Simulation summary

OFR2 gives In4Al2PSb5 [P3m1, #156] a volume of 31.0 Å³ per atom.

PET-MAD-S 1.6 (machine-learned potential) predicts that InGaS2Te [Cc, #9] has a volume of 28.8 Å³ per atom.

TM predicts that AlPt5P [P4/mmm, #123] has a volume of 14.7 Å³ per atom.

mBEEF predicts that AuAg [P-6m2, #187] has a volume of 21.5 Å³ per atom.

r²SCAN gives Ba2Bi3 [Immm, #71] a volume of 39.4 Å³ per atom. Experimentally, it has a volume of 38.43 Å³/atom (293 K, diffraction).

SG4 gives Sn3Si2Ge4C3 [Cm, #8] a volume of 18.5 Å³ per atom.

PET-MAD-S 1.6 (machine-learned potential) gives orthorhombic SrCuO2 (at 2.5 GPa) a volume of 13.9 Å³ per atom.

LDA predicts that In2Al2P3As [R3m, #160] has a volume of 23.0 Å³ per atom.

OFR2 gives MgScInSi [Pmmm, #47] a volume of 19.2 Å³ per atom.

rVV10 gives CdI2-type titanium ditelluride a volume of 28.0 Å³ per atom. Experiment gives it a volume of 26.76 Å³/atom (diffraction).

r²SCAN predicts that chalcopyrite lithium thioindate has a volume of 22.8 Å³ per atom. Experimentally, LiInS2 (Pna21) has a volume of 22.43 Å³/atom (diffraction).

r²SCAN predicts that Ca2MgN2 [C2/m, #12] (-1% biaxial strain in the (001) plane) has a volume of 17.1 Å³ per atom.